First-principles data

PBE run on CuPtSb (F-43m) finished: mean atomic volume = 19 A^3/atom
PET-MAD-S 1.6 (machine-learned potential) run on BiCl3 (Pm-3m), (001) plane strained biaxially by -2% finished: mean atomic volume = 38 A^3/atom; vs experiment: unstrained BiCl3 (Pna21): volume = 27.58 Å³/atom (diffraction)
PBE run on SnTaGe2 (P3m1) finished: mean atomic volume = 28 A^3/atom
r2SCAN run on ZrTi4Nb3N8 (R3m), +3% uniaxial strain along [0001] finished: mean atomic volume = 10 A^3/atom
PBEsol run on YNbN2S (P-6m2), -0.5% uniaxial strain along [0001] finished: mean atomic volume = 14 A^3/atom
PBEsol run on Ag3Cu3Sn2 (Pmm2) finished: mean atomic volume = 16 A^3/atom
PET-MAD-S 1.6 (machine-learned potential) run on TaSbO5 (I4mm), P = 2 GPa finished: mean atomic volume = 18 A^3/atom
PBEsol run on SrAl2HfO6 (R32) finished: mean atomic volume = 10 A^3/atom